DFT results

optB88-vdW gives Sc3CoAl3Ga2 [P-62m, hexagonal] an electronic density of states near the Fermi level (within about 0.2 eV) of 0.416 states/eV per atom. r²SCAN predicts that CaScS2 [P4/mmm, tetragonal] has an electronic density of states near the Fermi level (within about 0.2 eV) of 0.357 states/eV per atom, a ⟨v_F⟩ of 6.189 10⁵ m/s, a directionally averaged bare plasma frequency of 4.460 eV, an in-plane Drude plasma frequency of 4.515 eV, a Drude ħω_p (c-axis component) of 4.347 eV and an orientationally averaged ρλ figure of merit of 16.25 10⁻¹⁶ Ω m². GGA-PBEsol gives SrMg4AsP7 [P1, triclinic] a bulk elastic modulus of 60 GPa. HSE gives CaMg5P4 [P-3m1, trigonal] a calculated electronic band gap of 1.95 eV. GGA-PBEsol gives Ga2SSe2 [I41md] a C13 of 8.75 GPa, a C33 of 44.98 GPa, a C44 of 17.74 GPa, a Poisson's ratio ν_H in the Hill approximation of 0.319, a longitudinal sound velocity v_l (polycrystalline) of 3.234 km s⁻¹ and a transverse acoustic velocity v_T in polycrystalline form of 1.667 km s⁻¹. LDA (VWN) predicts that B2 MgTl [Pm-3m, cubic] has an electronic density of states near the Fermi level (within about 0.2 eV) of 0.389 states/eV per atom and a ⟨v_F⟩ of 12.89 10⁵ m/s. HSE12 gives La2AgF8 [C2/m, monoclinic] a lowest zone-center optical phonon frequency (negative if imaginary) of 51.14 cm⁻¹. GGA-PBEsol predicts that LaGaAl3 [I4mm, tetragonal] has a lowest zone-center optical phonon frequency (negative if imaginary) of 100.5 cm⁻¹, a 300 K lattice-scattering resistivity in the basal plane of 21.57 micro-ohm cm, a c-axis ρ_e-ph at room temperature of 14.29 micro-ohm cm, an e-ph coupling constant of 0.423 and an electronic mean free path at room temperature of 7.434 nm. LAK predicts that YNiCdSi2 [I-4m2] has a volume of 17.8 A^3/atom. PET-MAD-S 1.6 (machine-learned potential) predicts that stannite-type Cu2ZnGeTe4 (-0.75% uniaxial strain along [100]) has a volume of 27.2 A^3/atom. HSE predicts that Pb3ZnSTe2Se [Pm, monoclinic] (+1.2% uniaxial strain along [001]) has a volume of 31.6 A^3/atom. GGA-PBEsol gives CuCrO2 [Cmcm, orthorhombic] (at 3 GPa) a largest O–ligand distance in the first coordination shell of 1.961 angstrom and a (V − V_0)/V_0 of -2.086 %. GGA-PBEsol gives Zn3SSe2 [Cmc2_1, orthorhombic] a lowest zone-center optical phonon frequency (negative if imaginary) of 56.16 cm⁻¹, a Tr(κ_L)/3 at room temperature of 14.49 W/m·K and a directionally averaged lattice thermal conductivity at room temperature without isotope scattering of 15.05 W/m·K. LDA predicts that TaRh2Al [P4/mmm, tetragonal] has an electronic density of states near the Fermi level (within about 0.2 eV) of 0.491 states/eV per atom and a ⟨v_F⟩ of 6.053 10⁵ m/s. r²SCAN gives Cs3TlF4 [R3m] (-1% biaxial strain in the (0001) plane) a volume of 26.1 A^3/atom. r²SCAN gives Pd [Fm-3m, cubic] (-1.6% uniaxial strain along [111]) a 300 K lattice-scattering resistivity in the basal plane of 9.413 micro-ohm cm, a c-axis ρ_e-ph at room temperature of 8.876 micro-ohm cm, an e-ph coupling constant of 0.392 and an electronic mean free path at room temperature of 7.849 nm. Experiment gives unstrained Pd (Fm-3m) a resistivity of 10.8 μΩ cm (bulk value) and a resistivity of 10.54 μΩ cm (polycrystal, 293 K, handbook value). GGA-PBEsol predicts that Ba4Tl3InBi4 [Cm, monoclinic] (on the lattice of Ba4Tl3InSb4) (remark: without LO-TO splitting) has a highest-frequency Γ mode without LO–TO splitting of 120 cm⁻¹. HSE06@PBE predicts that scheelite ZrGeO4 has a calculated electronic band gap of 5.96 eV. r²SCAN predicts that PtSb2 [Fm-3m, cubic] has an intrinsic resistivity at 300 K of 17.1 micro-ohm cm. GGA-PBEsol predicts that wurtzite-stannite MgCu2SiSe4 (+2.4% uniaxial strain along [010], other dimensions held) has a lowest zone-center optical phonon frequency (negative if imaginary) of 42.52 cm⁻¹. r²SCAN gives Cs2PuCl6 [P-3m1, trigonal] (remark: doubtful) a lowest zone-center optical phonon frequency (negative if imaginary) of -304.3 cm⁻¹. GGA-PBEsol gives Ca4CdTe5 [I4/mmm, tetragonal] a calculated smallest direct gap of 0.765 eV. OFR2 gives Mn2Ge [P6_3/mmc, hexagonal] (+1% biaxial strain in the (0001) plane, other dimensions held) an electronic density of states near the Fermi level (within about 0.2 eV) of 0.750 states/eV per atom, a spin polarisation near the Fermi level of -10.98 %, a highest spin magnetic moment among all atomic sites of 2.696 μB, an E_strain of 3.129 meV per atom and a mean in-plane stress σ_∥ (positive = tensile) of 4.324 GPa. HSE03 predicts that TiAg3 [P6_3/mmc, hexagonal] has a calculated electronic band gap of 0.00 eV. GGA-PBEsol predicts that La2AgIn3 [P3m1, trigonal] (at 3 GPa) has an electronic density of states near the Fermi level (within about 0.2 eV) of 0.368 states/eV per atom. r2SCAN+SOC predicts that WCu3 [Pm-3m, cubic] has a magnetization M of 0.33 μ_B/atom. MGGAC predicts that Mg2SnGeSe6 [R3] has a calculated smallest direct gap of 1.203 eV. LDA gives Te2Se [R3m, rhombohedral] (-2% biaxial strain in the (0001) plane) an E_strain of 5.518 meV per atom and a mean in-plane stress σ_∥ (positive = tensile) of -1.561 GPa. BEEF-vdW predicts that TaRu5Si4 [P4/mmm, tetragonal] has a formation energy per atom of -0.59 eV atom⁻¹. GGA-PBEsol gives In4AlSb5 [R3m] a lowest zone-center optical phonon frequency (negative if imaginary) of 25.15 cm⁻¹. GGA-PBEsol gives Co4Hf3Ga [Im-3m] a volume of 14.2 A^3/atom. HSE predicts that TiRu2RhAl2 [Cmmm] has a volume of 13.5 A^3/atom.